C10H22MgN4O16P4 (P-1) by rVV10 → cell length a 7.257 Å, lattice constant b 8.588 Å, unit-cell edge length c 9.581 Å, mass per unit volume 1.899 g/cm^3, avg. NN distance r_NN 1.187 Å, shortest O–X distance (X in the first shell) 0.979 Å
C10H4N4S4 (P2_1/c) by HSE06+D3 → cell length a 5.851 Å, lattice constant b 5.843 Å, unit-cell edge length c 17.64 Å, mass per unit volume 1.730 g/cm^3, avg. NN distance r_NN 1.302 Å, conventional-cell β 101.1 deg [expt.: a = 5.814, b = 5.81, c = 17.366 Å (single crystal, 291 K, single-crystal X-ray diffraction, on the paper's own axes)]
In2Ti2O7 (C2/m), -2% biaxial strain in the (001) plane by hybrid DFT (HSE06) → cell length a 6.341 Å, lattice constant b 8.899 Å, unit-cell edge length c 5.303 Å, mass per unit volume 4.925 g/cm^3, avg. NN distance r_NN 1.871 Å, shortest Ti–X distance (X in the first shell) 1.779 Å
SrLa2S2F4 (I4/mmm) by DFT-PBEsol → cell length a 4.018 Å, unit-cell edge length c 19.58 Å, mass per unit volume 5.311 g/cm^3, avg. NN distance r_NN 2.584 Å
MoCl6 (P-31m) by r2SCAN+D3(BJ) → cell length a 5.999 Å, unit-cell edge length c 5.516 Å, mass per unit volume 2.981 g/cm^3, avg. NN distance r_NN 2.294 Å
CdSnS (P3m1) by DFT (r2SCAN) → cell length a 3.894 Å, unit-cell edge length c 5.459 Å, mass per unit volume 6.096 g/cm^3, avg. NN distance r_NN 2.793 Å, shortest Sn–X distance (X in the first shell) 2.839 Å, d_max from Sn to its first coordination shell 3.082 Å
C4H7BrClNS2 (Cc) by HSE06+D3 → cell length a 15.04 Å, lattice constant b 5.603 Å, unit-cell edge length c 12.19 Å, mass per unit volume 1.943 g/cm^3, avg. NN distance r_NN 1.366 Å, conventional-cell β 124.2 deg
Nb2SSeTe2 (P3m1), P3m1 site ordering, fraction of unlike pairs = 8% by r2SCAN+D3(BJ) → cell length a 3.549 Å, unit-cell edge length c 13.10 Å, mass per unit volume 6.415 g/cm^3, avg. NN distance r_NN 2.618 Å
TiNi4S4 (I-42m) by DFT (r2SCAN) → cell length a 5.207 Å, unit-cell edge length c 10.29 Å, mass per unit volume 4.893 g/cm^3, avg. NN distance r_NN 2.206 Å
Hf4ZrTiS2Se10 (P1) by r2SCAN+D3(BJ) → cell length a 7.148 Å, lattice constant b 7.414 Å, unit-cell edge length c 9.611 Å, mass per unit volume 6.502 g/cm^3, avg. NN distance r_NN 2.587 Å, shortest Zr–X distance (X in the first shell) 2.670 Å
hexagonal boron nitride, (0001) in-plane biaxial strain of -4.5% by r2SCAN+rVV10 → cell length a 2.389 Å, unit-cell edge length c 6.462 Å, mass per unit volume 2.581 g/cm^3, avg. NN distance r_NN 1.379 Å, shortest B–X distance (X in the first shell) 1.379 Å, d_max from B to its first coordination shell 1.379 Å [expt.: unstrained BN (P63/mmc): a = 2.504, c = 6.66 Å; unstrained BN (h-BN, P63/mmc): density 2.27 g/cm³]
K2NiF4-type calcium orthogermanate by hybrid DFT (HSE06) → cell length a 3.733 Å, unit-cell edge length c 11.72 Å, mass per unit volume 4.407 g/cm^3, avg. NN distance r_NN 1.987 Å, shortest Ca–X distance (X in the first shell) 2.267 Å, d_max from Ca to its first coordination shell 2.646 Å [expt.: a = 3.7, c = 11.88 Å (K2NiF4 type, 298 K, X-ray powder diffraction), density 4.42 g/cm³ (K2NiF4 type, 298 K, X-ray density, X-ray powder diffraction)]